First-principles data

CsCu2Br3 [Cmcm] by HSE06 hybrid DFT → calculated direct band gap 3.09 eV [measured: optical gap = 3.89 eV (powder, photoluminescence excitation peak at room temperature)]
WS2 [P-62c] by HSE06+D3 → calculated band gap 1.65 eV [measured: WS2 (phase not stated): band gap = 1.4 eV (bulk)]
Ag2AlBSe4(102) [I-4] by r2SCAN meta-GGA → surface energy 0.37 J/m²
cubic perovskite SrTaO3 [Pm-3m] by r2SCAN meta-GGA → net magnetization 0.00 μB per atom
PtSiS [Pbca] by r²SCAN+rVV10 → average volume per atom 16.4 Å^3/atom
TiGa3 [I4/mmm], start: r²SCAN by G0W0 from r²SCAN → G0W0 quasiparticle lifetime of electrons 2 eV above the Fermi level 6.7 fs, electron inelastic mean free path λ at 2 eV in the G0W0 approximation 2.1 nm, G0W0 hole lifetime at 2 eV 9.9 fs, inelastic mean free path (IMFP) of 2 eV holes from G₀W₀ 6.5 nm, electron inelastic mean free path λ at 5 eV in the G0W0 approximation 1.1 nm
Ti3B5C [R32] by a learned potential, on a structure that the potential relaxed and DFT didn't → volume after relaxation with a machine-learning interatomic potential instead of DFT 8.25 Å^3/atom, energy of formation ΔE_f from a machine-learned interatomic potential at the geometry optimized with that potential rather than DFT -0.885 eV atom⁻¹, machine-learned force field energy above the hull of competing phases (MLFF-optimised geometry, not optimised by DFT) 91 meV atom⁻¹
Cu2In2Te3S [C2] by r²SCAN+rVV10 → net magnetization 0.00 μB per atom